We ran r²SCAN on ordered Sn0.625Si0.375 (space group P-43m) (remark: without LO-TO splitting) and found that its highest Γ-point phonon frequency is 335 1/cm.
When W3MoSe8 (space group Imm2) (+1% biaxial strain in the (001) plane, other dimensions held) is calculated with LDA, the directional harmonic mean hole mass ⟨1/mh*⟩⁻¹ is 0.847 m_0.
We ran GGA-PBEsol on AsB3O6 (space group C2) (+2% uniaxial strain along [001]) and found that its CBM effective mass is 1.44 m_0.
We ran GGA-PBE on ordered InP0.8As0.2 (space group I-4m2) (+0.75% biaxial strain in the (001) plane) and found that its calculated smallest valence-to-conduction band gap at the same k-point is 0.151 eV.
We ran GGA-PBEsol on RbAuSe (space group Cmcm) (+0.8% biaxial strain in the (100) plane) and found that its CBM effective mass is 0.37 m_0.
We ran MACE-MPA-0 (machine-learned potential) on Ba4GaTaO8 (space group C2/m) and found that its incompressibility is 97 GPa.
We ran PBE+D3(BJ) on TiSn2S3Se3 (space group P3m1) (+2.4% biaxial strain in the (0001) plane) (remark: doubtful: the gap is so narrow that the bands may be inverted) and found that its CBM effective mass is 0.84 m_0.
When Li4CoCuIn2 intermetallic (space group R3m) (+1.5% biaxial strain in the (11-20) plane) is calculated with LDA, the DOS within ~0.2 eV of EF is 0.518 states/eV per atom and the largest single-site spin moment (m_max) is 0.000 Bohr magnetons.
When CdHgBr2I2 (space group P-4m2) (-1% uniaxial strain along [110]) is calculated with B3LYP, the calculated electronic band gap is 2.45 eV.
We ran rSCAN on MgTiO3 (magnesium titanium trioxide) (space group C2/m) and found that its directional harmonic mean hole mass ⟨1/mh*⟩⁻¹ is 2.280 m_0.
We ran GGA-PBE on Ni (nickel) and found that its Debye temperature derived from elastic moduli is 482.8 K. In the lab, it shows a Debye temperature of 477 K (compiled low-temperature limit).
We ran r²SCAN on ScBN2 (space group P-3m1) and found that its DOS within ~0.4 eV of EF is 0.266 states/eV per atom.